DFT results

* AgSbSe (Pmn21): DFT-LDA DOS near EF (about ±0.2 eV) 0.340 states/eV per atom
* CoAl4 (I4/mmm), +2.25% shear strain between [110] and [001]: DFT-LDA DOS near EF (about ±0.2 eV) 0.428 states/eV per atom
* ordered Hf0.5Ti0.5Li (P4mm): HSE06 hybrid DFT DOS near EF (about ±0.2 eV) 0.500 states/eV per atom, Fermi-surface average of vF 3.774 10⁵ m/s
* MoCr5 (C2/m): HSE06 hybrid DFT DOS near EF (about ±0.2 eV) 0.443 states/eV per atom
* CuMnAs (P4/nmm): BLYP (remark: not the ground state) DOS near EF (about ±0.2 eV) 0.662 states/eV per atom, spin polarisation near the Fermi level -12.72 %, highest spin moment of any atom 2.696 Bohr magnetons [measured: CuMnAs (tetragonal Cu2Sb type, P4/nmm): ordered moment 3.6 μB (film, for Mn, 300 K, neutron diffraction)]
* TeS3 (R-3c): HSE12 DOS near EF (about ±0.2 eV) 0.294 states/eV per atom
* NiLi7 (Fm-3m): DFT-LDA DOS near EF (about ±0.2 eV) 0.426 states/eV per atom
* Co3AlNi2 (P3m1): PBEsol+SOC DOS near EF (about ±0.2 eV) 1.032 states/eV per atom, highest spin moment of any atom 1.658 Bohr magnetons, max. abs. orbital moment on a single atom 0.081 Bohr magnetons
* Nb2W2C3 (R3m): MGGAC DOS near EF (about ±0.2 eV) 0.422 states/eV per atom
* PdAg8 (I4/mmm): GGA-PBEsol DOS near EF (about ±0.2 eV) 0.261 states/eV per atom
* NbRuPtPd (Pmmm): TM DOS near EF (about ±0.2 eV) 0.687 states/eV per atom, Fermi-surface average of vF 3.474 10⁵ m/s
* Cu3PtGa4 (P4/mmm): HISS+SOC (remark: doubtful) DOS near EF (about ±0.2 eV) 0.235 states/eV per atom
* WPtCu (P4/nmm), (110)-plane biaxial strain: +2%, cell clamped out of plane: HISS+SOC DOS near EF (about ±0.2 eV) 0.303 states/eV per atom, strain energy per atom 15.69 meV per atom, avg. in-plane stress (+ = tension) 8.435 GPa
* Hf2VMo2 (R-3m), +3.6% [11-20] uniaxial strain: GGA-PBEsol DOS near EF (about ±0.2 eV) 1.117 states/eV per atom, strain energy per atom 7.854 meV per atom, longitudinal stress in uniaxial tension (+) or compression (−) 4.033 GPa
* Cu2Al (Cmmm): vdW-DF-C09 DOS near EF (about ±0.2 eV) 0.240 states/eV per atom
* ZrN (P-62m): HSE06 hybrid DFT DOS near EF (about ±0.2 eV) 0.502 states/eV per atom